{"compound": "AlInN₂", "space_group": "P4̄m2, #115", "system": "+1% uniaxial strain along [100]", "method": "r²SCAN+D3(BJ)", "calculated E_g (direct) [eV]": 1.541, "experiment": "Al0.5In0.5N (alloy, wurtzite, P63mc): optical gap = 2.56 eV (film, sputtered on sapphire, degenerate n-type 10^20-10^21 cm-3, Burstein-Moss shifted)"}
{"compound": "LiNOZr", "space_group": "Pmmn, #59", "system": "on the lattice of LiTiNO", "method": "DD-PBE0", "remark": "doubtful: a control may not isolate what it is meant to, or may not be quite as described", "calculated E_g (direct) [eV]": 1.777}
{"compound": "Ga3AlP2As2", "space_group": "R3m", "method": "DD-r²SCANH", "calculated E_g (direct) [eV]": 2.149}
{"compound": "Na2MgZnAs2", "space_group": "P-4m2", "method": "HSE06 hybrid DFT", "calculated E_g (direct) [eV]": 1.352}
{"compound": "CuIn₅S₄Se₄", "space_group": "P4̄2m, #111", "method": "HSE06 hybrid DFT", "calculated E_g (direct) [eV]": 1.232}
{"compound": "PbH2CdO2Cl2", "space_group": "P3m1", "method": "HSE06 hybrid DFT", "calculated E_g (direct) [eV]": 4.415}
{"compound": "SrSc2O4", "space_group": "Cmcm", "method": "HSEsol+SOC", "calculated E_g (direct) [eV]": 4.492}
{"compound": "cubic AsB", "space_group": "F4̄3m, #216", "method": "r²SCAN0", "calculated E_g (direct) [eV]": 4.838, "experiment": "smallest direct gap = 4.12 eV (zinc blende, 300 K, spectroscopic ellipsometry)"}
{"compound": "Na₂Rb₂SeTe", "space_group": "P4mm, #99", "system": "on the lattice of Cs2Na2SeTe", "method": "DSH", "calculated E_g (direct) [eV]": 3.351}
{"compound": "CaO₄Sr₃", "space_group": "Pm3̄m, #221", "system": "-1% uniaxial strain along [001]", "method": "r2SCAN meta-GGA", "calculated E_g (direct) [eV]": 3.716}
{"compound": "AuCsMgTe₂", "space_group": "Cmme, #67", "system": "+3% biaxial strain in the (010) plane, other dimensions held", "method": "RS-DDH", "calculated E_g (direct) [eV]": 3.822}
{"compound": "GeBi4STe6", "space_group": "P-3m1", "method": "BEEF-vdW", "calculated E_g (direct) [eV]": 0.544}